- CdZnSSe (#156), +2.4% biaxial strain in the (0001) plane: GW (G0W0 from PBEsol) calculated minimum direct band gap 1.836 eV [expt.: Cd0.5Zn0.5S0.5Se0.5 (wurtzite, P63mc): band gap = 2.43 eV (film, 300 K, optical transmission)]
- antifluorite lithium sulfide (#225): DFT-PBE calculated minimum direct band gap 4.242 eV
- hexagonal tungsten disulfide, +3% biaxial strain in the (0001) plane, other dimensions held: optB88-vdW calculated minimum direct band gap 1.407 eV [expt.: unstrained WS2 (P63/mmc): smallest direct gap = 2.0 eV (300 K, A exciton transition energy, exciton binding not added)]
- TiSiC<sub>2</sub> (#156), +1% uniaxial strain along [0001]: DFT-HSE06 calculated minimum direct band gap 1.668 eV
- Pb<sub>2</sub>HfTiO<sub>6</sub> (#123): DFT-HSE06 calculated minimum direct band gap 2.847 eV
- LuAgV<sub>4</sub>O<sub>12</sub> (#2): PBE0 calculated minimum direct band gap 3.495 eV
- Hf<sub>2</sub>N<sub>2</sub>S (#164): DFT-PBEsol calculated minimum direct band gap 1.873 eV
- CsLiZnF4 (P4/mmm), at 4 GPa: HSE06@PBE calculated minimum direct band gap 7.762 eV
- AlGa<sub>5</sub>N<sub>6</sub> (#157): AM05 calculated minimum direct band gap 2.122 eV
- Mg<sub>5</sub>S<sub>4</sub>Se (#160): DFT-PBE calculated minimum direct band gap 2.718 eV
- magnesium oxide (MgO), -1.2% biaxial strain in the (111) plane: HSE06@PBE calculated minimum direct band gap 6.408 eV [expt.: unstrained MgO (Fm-3m): band gap = 7.83 eV]
- ruthenium disulfide (RuS<sub>2</sub>) (#205), on the lattice of FeS2: HSEsol calculated minimum direct band gap 1.995 eV [expt.: unstrained RuS2 (Pa-3): smallest direct gap = 1.85 eV]
- WMoSe<sub>4</sub> (#187), +3.6% shear strain between [1-100] and [11-20]: GW (G0W0 from PBEsol) calculated minimum direct band gap 1.762 eV [expt.: unstrained WMoSe4 (alloy, P63/mmc): smallest direct gap = 1.56 eV (optical absorption at room temperature)]
- Ta<sub>3</sub>NbO<sub>10</sub> (#6): HSE06@PBE calculated minimum direct band gap 4.632 eV
- palladium disulfide (PdS<sub>2</sub>), nanosheet: HSE06@PBE calculated minimum direct band gap 2.596 eV
- MgCd<sub>4</sub>ZnS<sub>6</sub> (#156), +1.2% biaxial strain in the (10-10) plane: DFT-r2SCAN calculated minimum direct band gap 1.780 eV
- TaNbSe5 (Pmm2): HSE06@PBE calculated minimum direct band gap 1.601 eV
- CdHgZnS<sub>3</sub> (#156), +2% biaxial strain in the (0001) plane: GW (G0W0 from PBE) calculated minimum direct band gap 0.889 eV
- Cs<sub>2</sub>LiScCl<sub>6</sub> (#166), +3.6% biaxial strain in the (10-10) plane: DFT-PBE calculated minimum direct band gap 3.903 eV
- PbZnSSe (#25): DFT-r2SCAN calculated minimum direct band gap 1.773 eV
- Y<sub>2</sub>TaNbO<sub>8</sub> (#71): HSE06@PBE calculated minimum direct band gap 4.474 eV
- tin monoxide (SnO), nanosheet: DFT (LDA) calculated minimum direct band gap 3.203 eV
- Na<sub>2</sub>LaYO<sub>4</sub> (#12): GW (G0W0 from PBE) calculated minimum direct band gap 5.733 eV
- lead pyrophosphate (Pb<sub>2</sub>P<sub>2</sub>O<sub>7</sub>) (#14), +4.5% biaxial strain in the (001) plane: HSE06@PBE calculated minimum direct band gap 5.301 eV